Computed values

PBEsol gives Rb2PbSb2 (Ibam) (remark: without LO-TO splitting) a highest zone-center phonon frequency of 149 cm-1. rVV10 predicts that SiSSe (C2/m) (-4.5% biaxial strain parallel to (001), zero out-of-plane strain) (remark: without LO-TO splitting) has a highest zone-center phonon frequency of 561 cm-1. SOGGA predicts that cubic AgTaO3 (remark: without LO-TO splitting) has a highest zone-center phonon frequency of 569 cm-1. MACE-MPA-0 (machine-learned potential) predicts that BaCaSr4In2O2 (I4/mmm) (+2.25% shear strain between [001] and [100]) (remark: without LO-TO splitting) has a highest zone-center phonon frequency of 252 cm-1. r2SCAN gives TiRuRhAl (F-43m) (remark: without LO-TO splitting) a highest zone-center phonon frequency of 324 cm-1. LDA predicts that YFe2Si2 (I4/mmm) (remark: without LO-TO splitting) has a highest zone-center phonon frequency of 444 cm-1. r2SCAN predicts that BaCa2SeO6 (R-3) (+2% biaxial strain in the (0001) plane) (remark: without LO-TO splitting) has a highest zone-center phonon frequency of 662 cm-1. r2SCAN gives Ta8Cd (I4/mmm) (remark: without LO-TO splitting) a highest zone-center phonon frequency of 181 cm-1. MACE-MPA-0 (machine-learned potential) gives K2H6GeO6 (R-3) (remark: without LO-TO splitting) a highest zone-center phonon frequency of 3435 cm-1. Experiment gives unstrained BAs (zinc blende, F-43m) a highest zone-centre phonon of 697.7 cm⁻¹ (single crystal, Raman spectroscopy). PET-OMat-S (machine-learned potential) predicts that cubic BAs (+1.6% axial strain in the [110] direction) (remark: without LO-TO splitting) has a highest zone-center phonon frequency of 686 cm-1. PET-OMat-S (machine-learned potential) gives Cu3GeN (Pm-3m) (remark: without LO-TO splitting) a highest zone-center phonon frequency of 465 cm-1. r2SCAN gives Na3In3SeS5 (P31m) (external pressure of 2 GPa) (remark: without LO-TO splitting) a highest zone-center phonon frequency of 292 cm-1. MACE-MPA-0 (machine-learned potential) predicts that Cu2SnSb (R-3m) (in the Au2SnSb lattice) (remark: without LO-TO splitting) has a highest zone-center phonon frequency of 76 cm-1. GFN1-xTB (tight binding) predicts that ordered In0.4Al0.6P (I-4m2) (external pressure of 1 GPa) (remark: without LO-TO splitting) has a highest zone-center phonon frequency of 399 cm-1. HSE06 predicts that D019 Ti3In (remark: without LO-TO splitting) has a highest zone-center phonon frequency of 284 cm-1. rVV10 gives ZrPtS3Te (P3m1) (remark: without LO-TO splitting) a highest zone-center phonon frequency of 314 cm-1. MACE-MPA-0 (machine-learned potential) predicts that SrNi2As2 (I4/mmm) (+3% equibiaxial strain in (100)) (remark: without LO-TO splitting) has a highest zone-center phonon frequency of 187 cm-1. r2SCAN gives chalcopyrite CuAlSe2 (+2% biaxial strain parallel to (100), zero out-of-plane strain) (remark: without LO-TO splitting) a highest zone-center phonon frequency of 352 cm-1. PBEsol gives Lu2Zr2Ag (I4/mmm) (on the lattice of Sc2Zr2Ag) (remark: without LO-TO splitting) a highest zone-center phonon frequency of 188 cm-1. HSE06+D3 predicts that InBiCl6 (P312) (remark: without LO-TO splitting) has a highest zone-center phonon frequency of 267 cm-1. PET-OMat-S (machine-learned potential) predicts that W3Si4 (I4/mmm) (strained +2.25% in shear between [110] and [001]) (remark: without LO-TO splitting) has a highest zone-center phonon frequency of 415 cm-1. PET-MAD-S 1.6+D3(BJ) (machine-learned potential) predicts that Rn (P63/mmc) (external pressure of 3 GPa) (remark: without LO-TO splitting) has a highest zone-center phonon frequency of 73 cm-1. r2SCAN gives ZnTeO4 (P2/c) (+1.2% equibiaxial strain in (010)) (remark: without LO-TO splitting) a highest zone-center phonon frequency of 774 cm-1. PET-MAD-S 1.6 (machine-learned potential) gives ordered K0.5Na0.5CdBi (P4mm) (remark: without LO-TO splitting) a highest zone-center phonon frequency of 132 cm-1. PBEsol predicts that InScZnO4 (R3m) (remark: without LO-TO splitting) has a highest zone-center phonon frequency of 626 cm-1. r²SCAN+rVV10 gives PtS6F2 (C2/m) (remark: without LO-TO splitting) a highest zone-center phonon frequency of 552 cm-1. r2SCAN predicts that Ti3MoIr2 (Cmmm) (+0.5% equibiaxial strain in (001)) (remark: without LO-TO splitting) has a highest zone-center phonon frequency of 293 cm-1. PET-OMAD-S (machine-learned potential) predicts that Cs3Li2Br5 (Imm2) (remark: without LO-TO splitting) has a highest zone-center phonon frequency of 353 cm-1. rVV10 predicts that NbWSSe3 (P3m1) (+1.6% equibiaxial strain in (0001)) (remark: without LO-TO splitting) has a highest zone-center phonon frequency of 350 cm-1. PET-OMAD-S (machine-learned potential) gives Cu2SnTe3 (Imm2) (+2% equibiaxial strain in (010)) (remark: without LO-TO splitting) a highest zone-center phonon frequency of 174 cm-1. r2SCAN gives RbCdInCl6 (P312) (remark: without LO-TO splitting) a highest zone-center phonon frequency of 268 cm-1. HSE06 predicts that ordered Mg0.5Cd1.5Pd (P6/mmm) (remark: without LO-TO splitting) has a highest zone-center phonon frequency of 235 cm-1.